- La4Au9Ga24 (space group C2/m), (010)-oriented surface: PBEsol work function Φ 3.92 eV
- CaMg2F6 (space group P-31m): r²SCAN shear modulus μ 40 GPa, modulus of elasticity in tension 103 GPa
- Co7Si18 (space group C2/m): r²SCAN E_form -0.25 eV atom⁻¹
- Ca3Zr2O7 (space group Cmc2_1): G0W0 from r2SCAN (with r2SCAN's spin-orbit coupling added) smallest direct bandgap in single-shot GW (G₀W₀) with spin–orbit effects 6.45 eV, smallest vertical gap minus band gap by single-shot GW including spin-orbit effects 0.11 eV
- VIrGe (space group F-43m): r²SCAN bulk modulus K 205 GPa
- MgSc5N6 (space group C2/m): r²SCAN volume 11.3 A^3/atom
- Zn2GeSiP4 (space group I-4), (110) surface: r2SCAN+rVV10 specific surface energy 1.09 J/m^2
- LaNiZn (space group Pnma): r²SCAN ρ 7.48 g/cm^3, decomposition energy (negative if stable) 5 meV atom⁻¹, E_coh per atom 3.71 eV atom⁻¹, DOS(E_F) 0.68 per eV per atom
- Gd2ZrO5 (space group Cmcm): r2SCAN+rVV10 E_form -3.75 eV atom⁻¹
- rock-salt lanthanum phosphide (space group Fm-3m): HSE06 volume 27.7 A^3/atom; vs observed: volume = 27.18 Å³/atom (diffraction)
- Fe2SiO4 (space group Pnma): HSE06 magnetic moment per atom 0.00 μ_B/atom
- Mn2Pd7I (space group I4/mmm): r²SCAN maximum atomic magnetic moment μ_max 4.22 μB, volume magnetization μ_0M 0.00 T, absolute spin polarisation at the Fermi level 16 %, energetic preference for ferromagnetism over the lowest-lying alternative ordering -43 meV per magnetic atom